{"formula": "Ta₃Nb₃CN₂", "sg": "#156", "xc": "r²SCAN-L", "density of states within about 0.2 eV of the Fermi level [states/eV per atom]": 0.432}
{"formula": "Hf₂NbSe₂Te₄", "sg": "#156", "xc": "rVV10", "formation energy [eV/atom]": -0.78}
{"formula": "ε-InSe", "case": "(0001) biaxial strain, ε = +2.4%", "xc": "rev-vdW-DF2", "energy relative to the unstrained cell [meV/atom]": 6.518, "mean in-plane stress, positive in tension [GPa]": 1.470}
{"formula": "Sb₆O₈S", "sg": "#148", "xc": "DFT-PBEsol", "static dielectric constant": 44.9}
{"formula": "MgBeGe₂As₄", "sg": "#82", "case": "in the MgBeSn₂As₄ lattice", "xc": "SOGGA11", "calculated band gap [eV]": 0.38}
{"formula": "MgLi₂SiSe₄", "sg": "#31", "xc": "DFT (LDA)", "remark": "doubtful: it includes the strain energy of another functional's geometry", "formation energy [eV/atom]": -0.97}
{"formula": "TiGeSi₂O₈", "sg": "#71", "xc": "rigid-ion Morse (force field)", "shear modulus (Hill average) [GPa]": 132.5, "Young's modulus (Hill average) [GPa]": 343.4, "highest zone-centre vibration of the computed cell [cm⁻¹]": 987.6, "Poisson's ratio (Hill average)": 0.296, "longitudinal speed of sound in a polycrystal [km/s]": 9.942, "transverse speed of sound in a polycrystal [km/s]": 5.353}
{"formula": "Pb2AlTaO6", "sg": "R-3", "xc": "DFT-PBEsol", "mean electron effective mass [m_e]": 0.26}
{"formula": "Rb3YBr6", "sg": "R-3", "xc": "DSH", "calculated smallest direct gap [eV]": 7.679}
{"formula": "Sr₂Mg₂PdPtSi₄", "sg": "#21", "case": "(100) biaxial strain, ε = +1.5%", "xc": "rVV10", "calculated band gap [eV]": 0.00}
{"formula": "Ca₂CuS₃", "sg": "#71", "xc": "hybrid DFT (HSE06)", "formation energy [eV/atom]": -1.49}
{"formula": "wurtzite CdSe", "sg": "#186", "case": "(112̄0) biaxial strain, ε = +1.6%", "xc": "PET-OMAD-S (machine-learned potential)", "energy relative to the unstrained cell [meV/atom]": 3.026, "mean in-plane stress, positive in tension [GPa]": 1.113}
{"formula": "half-Heusler HfPtGe", "case": "uniaxial strain ∥ [001]: +3.6%, transverse dimensions constant", "xc": "hybrid DFT (HSE06)", "remark": "without LO-TO splitting", "highest zone-center phonon frequency [cm-1]": 178}
{"formula": "MnCo₂Ni₂", "sg": "#12", "xc": "DFT (r2SCAN)", "remark": "doubtful: the cell and its end members may not have kept one structure", "energy of mixing from MnNi4 and MnCo4 in the I4/m structure [meV/atom]": 19.88}
{"formula": "wolframite-type MgMoO4", "sg": "P2/c", "case": "-1.2% biaxial strain in the (001) plane", "xc": "DFT-PBEsol", "static dielectric constant": 15.2, "experiment": "unstrained MgMoO4 (C2/m): static permittivity 7 (polycrystal, microwave measurement)"}
{"formula": "ScAlN₂", "sg": "#160", "case": "(0001) biaxial strain, ε = +2%", "xc": "DFT (r2SCAN)", "lowest optical phonon at the zone centre (negative if imaginary) [cm⁻¹]": 184.1, "mean lattice thermal conductivity at 300 K [W/(m K)]": 60.95, "lattice thermal conductivity across the c axis at 300 K [W/(m K)]": 68.44, "lattice thermal conductivity along the c axis at 300 K [W/(m K)]": 45.98, "mean lattice thermal conductivity at 300 K with a single isotope of each element [W/(m K)]": 60.99}